Sn2GeRuS4 (P1) was studied in HSE06 hybrid DFT, where its calculated least direct gap equals 2.14 eV.
In experiments on CaWO4 (scheelite, I41/a), the density is 6.119 g/cm³ (single crystal, 298 K). Within r2SCAN0, calcium tungstate (CaWO4) (I4_1/amd) is found to have a calculated least direct gap of 7.25 eV and a density of 5.36 g/cm³.
BNTe3 (P321) was studied in HSE06 hybrid DFT, where its calculated least direct gap equals 0.64 eV.
When Zn3As2 (I41/acd) is measured, the band gap is 1.0 eV. When Zn3As2 (tetragonal) is measured, the density is 5.528 g/cm³. Zn3As2 (Pnn2) was studied in r2SCANh, where its calculated least direct gap equals 0.56 eV, its density equals 5.92 g/cm³ and its energy above competing phases equals 36 meV/atom.
Within HSE06 hybrid DFT, NbSiO3N (Ima2) is found to have a calculated least direct gap of 3.53 eV, a calculated band gap with spin-orbit coupling of 3.49 eV, a density of 4.94 g/cm³ and an energy above competing phases of 152 meV/atom.
TaHgHS2 (R3m) was studied in HSE06 hybrid DFT, where its calculated least direct gap equals 0.92 eV.
Au4AgI3Br2 (C222_1) was studied in HSEsol, where its calculated least direct gap equals 2.82 eV, its calculated band gap with spin-orbit coupling equals 2.57 eV, its density equals 7.45 g/cm³ and its energy above competing phases equals 23 meV/atom.
In the lab, GeO2 (phase not stated) shows a density of 4.25 g/cm³. In the lab, GeO2 (rutile, P42/mnm) shows a band gap of 4.68 eV. α-PbO2-type germanium dioxide was studied in HSE06 hybrid DFT, where its calculated least direct gap equals 4.07 eV, its calculated band gap with spin-orbit coupling equals 4.07 eV, its density equals 6.37 g/cm³ and its energy above competing phases equals 39 meV/atom.
Within r2SCAN meta-GGA, GaBa2LiP2Se (I-4m2) is found to have a calculated least direct gap of 1.14 eV.
MgBiSiF9 (R3c) was studied in rev-vdW-DF2, where its calculated least direct gap equals 6.00 eV.
When HfO2 (monoclinic, P21/c) is measured, the smallest direct gap is 5.61 eV (powder, 300 K, diffuse reflectance). Within HSE06 hybrid DFT, orthorhombic-I hafnium oxide (Pbca) is found to have a calculated least direct gap of 6.13 eV.
Within HSE06 hybrid DFT, Ca2ZrTiO6 (P21/c) is found to have a calculated least direct gap of 4.58 eV and a calculated band gap with spin-orbit coupling of 4.57 eV.
orthorhombic BiSbSe3 (Pnma) was studied in HSE06 hybrid DFT, where its calculated least direct gap equals 1.41 eV.
LiAg2SbSeS3 (Pmn21) was studied in HSE06 hybrid DFT, where its calculated least direct gap equals 1.50 eV.
Sc(C2H3O3N2)(OH)F (P-1) was studied in HSE06 hybrid DFT, where its calculated least direct gap equals 5.55 eV, its density equals 1.46 g/cm³ and its energy above competing phases equals 43 meV/atom.
SmK3I6 (P2_1/c) was studied in HSE06 hybrid DFT (remark: 4f levels left out), where its calculated least direct gap equals 4.37 eV.